Simulation summary

Task: estimate the PBE+D3(BJ) result for ordered W₀.₂₅Mo₀.₇₅S₁.₅Se₀.₅ (space group Cm, no. 8) (+1.5% isotropic strain within the (100) plane) (remark: doubtful).
Answer: electron effective mass 0.60 electron masses

Q: What does DFT-PBEsol give for Ni6As2P (space group P-6) (+2.25% biaxial strain in the (0001) plane, other dimensions held)?
A: The mean distance to the nearest neighbour is 2.298 Å, the shortest distance from Ni to its first shell of neighbours is 2.233 Å and the longest distance from Ni to its first shell of neighbours is 2.930 Å.

Task: estimate the DFT (r2SCAN) result for a free-standing 2D crystal of tin tungsten chromium sulfide Sn₂WCrS₈ (under an in-plane biaxial strain of +1.5%) (remark: doubtful).
Answer: work function 3.96 eV

Q: What does DFT (r2SCAN) give for anti-Ruddlesden-Popper Ca₄Sb₂O (space group I4/mmm, no. 139) (-2% isotropic strain within the (001) plane)?
A: The computed band gap is 1.22 eV.

Q: What does DFT (r2SCAN) give for ordered Sn₀.₅GeSi₁.₅N₄ (space group Pm, no. 6) (+1.2% isotropic strain within the (010) plane) (remark: without LO-TO splitting)?
A: The highest zone-center phonon is 1035 cm⁻¹.

Q: What does DFT-PBEsol give for ordered Mg₀.₅Hg₀.₅Te₅ (space group C2/m, no. 12) (pressure: 1 GPa)?
A: The computed band gap is 0.00 eV.

In experiments on InS (Pnnm), the highest zone-centre phonon is 317.6 cm⁻¹ (single crystal, 300 K, Raman scattering).
Q: What does DFT-PBEsol give for orthorhombic InS (remark: without LO-TO splitting)?
A: The highest zone-center phonon is 318 cm⁻¹.

When VO (Fm-3m) is measured, the volume is 8.74 Å³/atom (diffraction).
Task: estimate the DFT-PBEsol result for rock-salt VO (space group Fm-3m).
Answer: volume 8.8 Å³ per atom

Q: What does DFT (r2SCAN) give for the calcium titanium molybdenum oxide Ca₂TiMoO₆ (space group Fm3̄m, no. 225)?
A: The density of states within about 0.2 eV of the Fermi level is 0.331 states/eV per atom.

Q: What does DFT-PBE give for W₃CrC₂N₂ (space group Fmm2, no. 42) (-1.2% isotropic strain within the (001) plane)?
A: The volume is 9.7 Å³ per atom.

Task: estimate the PET-OMAD-S (machine-learned potential) result for Sn2Zn2Se3Te (space group P4/mmm).
Answer: formation energy -0.31 eV per atom

Experiment gives unstrained Nb2SrLi2O7 (Cmcm) a volume of 11.74 Å³/atom (diffraction).
Task: estimate the DFT-PBEsol result for Ruddlesden–Popper Nb₂SrLi₂O₇ (space group Cmcm, no. 63) (under uniaxial strain of -0.5% in the [010] direction).
Answer: volume 11.6 Å³ per atom

Q: What does PBE+D3(BJ) give for ordered Mo₀.₇₅W₀.₂₅S₂ (space group Pmm2, no. 25) (-1.6% isotropic strain within the (010) plane)?
A: The hole mass (harmonic mean over directions) is 0.782 m_e, the energy relative to the unstrained cell is 8.595 meV/atom and the mean in-plane stress, positive in tension is -4.892 GPa.

Task: estimate the DFT (r2SCAN) result for the titanium molybdenum nitride Ti₅MoN₆ (space group C2/m, no. 12) (under uniaxial strain of -1.2% in the [001] direction).
Answer: lattice constant a 9.534 Å, lattice constant b 4.261 Å, lattice constant c 5.948 Å, density 6.067 g/cm³, mean distance to the nearest neighbour 2.093 Å and shortest distance from Mo to its first shell of neighbours 2.131 Å

Task: estimate the DFT-PBE result for SnHfCaPbO₆ (space group F4̄3m, no. 216).
Answer: computed band gap 3.23 eV

Q: What does HSE06@PBE give for KSbO3 (space group Pnma) (+2.4% biaxial strain in the (100) plane) (remark: doubtful: a single step from semilocal orbitals may not be sound here)?
A: The computed smallest direct gap is 0.488 eV.

Measurements on ZnLiSb (GaGeLi type, P63mc) at ambient pressure find a = 4.431, c = 7.157 Å (diffractometer) and a density of 5.222 g/cm³.
Q: What does DFT (r2SCAN) give for LiGaGe-type ZnLiSb (pressure: 3 GPa)?
A: The lattice constant a is 4.349 Å, the lattice constant c is 7.033 Å, the density is 5.594 g/cm³, the mean distance to the nearest neighbour is 2.686 Å, the shortest distance from Sb to its first shell of neighbours is 2.643 Å and the longest distance from Sb to its first shell of neighbours is 3.209 Å.

Task: estimate the PET-MAD-S 1.6+D3(BJ) (machine-learned potential) result for HfZrS4 (space group P2/m).
Answer: formation energy -1.90 eV per atom

Task: estimate the PBE+D3 result for a sheet of AsP (-0.75% biaxial strain in its plane).
Answer: ionization energy 4.41 eV

Task: estimate the MS2 result for the Mo-Sn compound MoSn₂ (space group P6₂22, no. 180).
Answer: computed band gap 0.41 eV

Q: What does DFT-PBEsol give for Ti₄CN₃ (space group Pm3̄m, no. 221)?
A: The lattice constant a is 4.225 Å, the density is 5.407 g/cm³, the mean distance to the nearest neighbour is 2.112 Å, the shortest distance from C to its first shell of neighbours is 2.112 Å and the longest distance from C to its first shell of neighbours is 2.112 Å.

Task: estimate the DFT-PBEsol result for GeSi3O8 (space group P2/m) (-0.8% uniaxial strain along [100]).
Answer: hole mass (harmonic mean over directions) 1.237 m_e, energy relative to the unstrained cell 0.539 meV/atom and uniaxial stress, positive in tension -2.241 GPa

Task: estimate the HSE06@PBE result for wolframite TaInO₄ (space group P2/c, no. 13).
Answer: computed smallest direct gap 5.638 eV

Q: What does DFT-PBE give for the calcium cobalt platinum phosphide Ca₃Co₂Pt₂P₄ (space group P3̄m1, no. 164)?
A: The volume is 18.6 Å³ per atom.